[PET-OMATPES (a learned potential that was trained on r²SCAN), at its own relaxed structure and not DFT's] CsCl-type AgLa: volume per atom = 27.8 A^3/atom; vs observed: volume 26.58 Å³/atom (diffraction)
[r²SCAN0] LiFePO4 (Pnma), on the r2SCAN+U structure: calculated band gap Eg = 5.36 eV
[r²SCAN+D3] magnetite (Fe3O4) (Fd-3m) (remark: D3 may have made this false): net magnetization = 0.57 μB per atom; vs observed: saturation moment per atom 0.6 μB (0 K)
[optB86b-vdW] vanadyl molybdate (VMoO5) (No. 85): spin moment of vanadium = 0.49 μ_B; vs observed: ordered moment 0.41 μB (for V, 2 K, neutron powder diffraction)
[DD-r²SCANH with spin-orbit coupling] cubic caesium silver bismuth chloride, geometry from r2SCAN plus rVV10 nonlocal correlation: calculated minimum vertical gap between the valence and conduction bands = 3.69 eV
[HSE06 hybrid DFT] Ti4AlN3 MAX phase: volume per atom = 11.1 A^3/atom; vs observed: volume 11.33 Å³/atom (diffraction)
[DFT (PBEsol)] FeB-type NiY: volume per atom = 19.3 A^3/atom; vs observed: volume 20.34 Å³/atom (diffraction)
[B3LYP] Rb3Sb2Br9 (No. 164), geometry from r2SCAN plus rVV10 nonlocal correlation: calculated band gap Eg = 2.80 eV; vs observed: optical gap 2.48 eV (at an unstated temperature)
[r²SCAN+rVV10] eta-Ni3Ti: volume per atom = 11.3 A^3/atom; vs observed: volume 11.67 Å³/atom (diffraction)
[vdW-DF3-opt2] spinel Sn3N4 (Fd-3m): orientation-averaged shear modulus G = 96.0 GPa, tensile modulus (isotropic) = 242 GPa, isotropic Poisson ratio ν = 0.259, C11 = 252 GPa, C12 = 125 GPa, C13 = 125 GPa; vs observed: shear modulus 64 GPa (γ, spinel, nanoindentation)
[r²SCAN0] nickel tungsten oxide (NiWO4) (No. 13): calculated minimum vertical gap between the valence and conduction bands = 5.50 eV; vs observed: NiWO4 (P2/c): smallest direct gap 3.0 eV (nanostructure, UV-Vis-NIR absorbance)
[BLYP] Ti10SrBa9O30 (No. 75) (remark: it relaxed far from the starting structure; of the electrons alone, at long wavelengths): refractive index (RI) = 2.28, optical anisotropy Δn = 0.236
[revPBE] rock-salt SrTe (Fm-3m): volume per atom = 39.1 A^3/atom
[HSE06+D3] B2 YMg (Pm-3m): C33 = 62.8 GPa, C44 = 47.9 GPa, C66 = 47.9 GPa; vs observed: C44 39 GPa
[r²SCANh] Sc5Ga3 (P63/mcm): E_form = -0.60 eV/atom; vs observed: formation enthalpy -475 kJ/mol (give or take 0.021, by high-temperature direct synthesis calorimetry)
[DFT (PBE)] L12 Rh3Sc: volume per atom = 15.1 A^3/atom; vs observed: volume 14.93 Å³/atom (diffraction)